Cd₂Zn₂S₃Se in R3m, rhombohedral, (11-20)-oriented surface, 4.0 Å thick layer by HISS => calculated Eg^dir 3.681 eV
Ca₂Ge₃O₈ in C2/m, monoclinic, (110)-oriented surface, 5.1 Å thick layer by HSE06 => calculated Eg^dir 4.918 eV
SrSbS2I in P21/m, (010) surface, 7.9 Å film by r2SCAN => calculated Eg^dir 2.164 eV
francium sodium bromide Fr₂Na₃Br₅ in C2/m, monoclinic by HSE12 => calculated Eg^dir 5.237 eV
In₂Ga₃PAs₄ in Imm2, orthorhombic by HSE06 => calculated Eg^dir 0.936 eV
PtOF₂ in Pca2₁, orthorhombic, 2D sheet, 1-layer-thick film by r2SCAN+D3(BJ) => calculated Eg^dir 1.073 eV
ThCr2Si2-type BaRu₂As₂ in I4/mmm, tetragonal, (101)-oriented surface, 3.9 Å thick layer by PBEsol (remark: doubtful: the gap is so narrow that the bands may be crossed or inverted) => calculated Eg^dir 0.102 eV
rubidium vanadium oxide RbVO₃ in Pbcm, orthorhombic by r2SCAN => calculated Eg^dir 3.397 eV [expt.: band gap = 3.1 eV (powder, 295 K, diffuse reflectance)]
KIO₂F₂ in Pca2₁, orthorhombic, (100)-oriented surface, 8.3 Å thick layer by HSE06 => calculated Eg^dir 5.748 eV
K3LaBr6 in R-3, (11-20) surface, 16.5 Å film by HSE06 => calculated Eg^dir 4.862 eV
rubidium sodium mercury bromide RbNaHg₂Br₆ in R-3, rhombohedral by PBEsol+D3 => calculated Eg^dir 2.171 eV
barium niobium oxide BaNb₂O₆ in C2/m, monoclinic by HSE06 => calculated Eg^dir 5.215 eV [expt.: BaNb2O6 (C2221): band gap = 3.77 eV (powder, diffuse reflectance)]
aluminum selenide Al₂Se₃ in P3m1, trigonal, 2D sheet, thickness of 2 layers by r2SCAN+D3(BJ) (remark: doubtful: the gap is so narrow that the bands may be crossed or inverted) => calculated Eg^dir 0.509 eV [expt.: bulk Al2Se3 (defect wurtzite, P63mc): band gap = 3.1 eV (300 K)]
ScTlGeCl₆, (11-20) surface slab, around 10 Å in thickness, indices relative to the ordered structure's axes, outermost Cl exchanged for I by N12-SX => calculated Eg^dir 4.032 eV
Cs₃VO₂S₂ in Imm2, orthorhombic, (100)-oriented surface, 13.0 Å thick layer by HSE06 => calculated Eg^dir 3.314 eV
SrPbZn₂O₂S₂ in P3m1, trigonal, 2D sheet, 1-layer-thick film by TASK => calculated Eg^dir 1.674 eV